Ir4Co (I4/m) by DFT-HSE06 -> net magnetization 0.50 μB per atom
wurtzite ZnSe (P63mc), +0.5% uniaxial strain along [11-20] by PBEsol+U -> volume per atom 22.6 Å³/atom [experiment: unstrained ZnSe (P63mc): volume 22.39 Å³/atom (diffraction)]
SnPbGe4S2Te4 (Cm) by DFT-HSE06 -> lowest ω_opt(Γ) (< 0 if imaginary) 41.80 1/cm
BaPb2O3 (Immm) by DFT-PBEsol (remark: doubtful) -> average high-frequency dielectric constant 8.768, direction-averaged n(0) 2.961
TaMo2CN2 (Cm) by PET-OMat-S (machine-learned potential) -> GH 216.0 GPa, E_VRH 536.7 GPa, isotropic Poisson ratio (VRH) 0.242, longitudinal wave speed cL in a polycrystal 7.653 km/s, S-wave velocity of the polycrystalline material 4.462 km/s, θD^el 672.2 K
CuAl5 (P4/mmm) by DFT-PBEsol -> volume per atom 15.1 Å³/atom
CaPtAuIn (R3m) by DFT-r2SCAN -> volume per atom 22.1 Å³/atom
CdIn2S4 (I-42m), +3% shear strain between [001] and [100] by DFT-r2SCAN -> lowest ω_opt(Γ) (< 0 if imaginary) 67.38 1/cm, average high-frequency dielectric constant 5.418, direction-averaged n(0) 2.328 [experiment: unstrained CdIn2S4 (Fd-3m): electronic permittivity 6.5, refractive index 2.55]